DFT results

formula, symmetry, case, expt., functional, remark, result
Zr3GeO8, #121, "In substituting for Zr (In_Zr) (8-fold site), 1 in 6", -, DFT-PBEsol, "doubtful: the moment doesn't fit the electron count, so bands are partly filled on this k-mesh", net magnetic moment of the simulation cell (spin only) 0.715 Bohr magnetons; largest local magnetic moment (spin contribution) 0.054 Bohr magnetons
IrPtSi2, #11, "(010) surface plane, 7.1 Å film", -, DFT (r2SCAN), -, calculated energy gap 0.00 eV
antifluorite Li2O, -, -, volume 8.26 Å³/atom (diffraction), DFT-PBE, -, average volume per atom 8.3 A^3/atom
HfMoCN, #156, -, -, DFT (LDA), -, lattice parameter a 2.950 Å; unit-cell parameter c 5.695 Å; mass per unit volume 11.63 g/cm^3; mean nearest-neighbor separation 2.184 Å; shortest interatomic distance 2.145 Å
CaH2O2, -, "F substituting for O (F_O) in a sheet, 12.5% F", -, HSE06@PBE, doubtful, electron affinity 1.47 eV
beta-AlGaO3, #12, "(100) surface plane, 5.9 Å film", -, DFT-PBE, -, surface energy γ 0.58 J m⁻²
Li2Sn5, #127, -, -, RPBE, -, calculated energy gap 0.00 eV
KLaHf2O6, Imm2, "(100) surface, 5.9 Å film", -, DFT-PBE, -, ionisation energy 5.26 eV
CuAu-type NaBi, -, -, "band gap 0 eV (L1_0, a metal, no gap)", DFT-PBE, -, calculated energy gap 0.00 eV
zinc-blende InN, -, "(110) surface plane, 7.0 Å film", -, PET-OMAD-S (machine-learned potential), -, surface energy γ 1.44 J m⁻²
Pt3Se4S2, R3, "sheet, 1 layer", -, PBE+D3(BJ), -, mean nearest-neighbor separation 2.456 Å; z_max − z_min of the atomic positions 2.705 Å; lattice parameter a 6.315 Å
ordered In0.5Al0.5Sb, #115, "Te substituting for Sb (Te_Sb), 1 in 16", -, DFT (r2SCAN), -, calculated widest gap in the density of states around EF 0.783 eV; calculated E_gap (HOMO-LUMO) 0.000 eV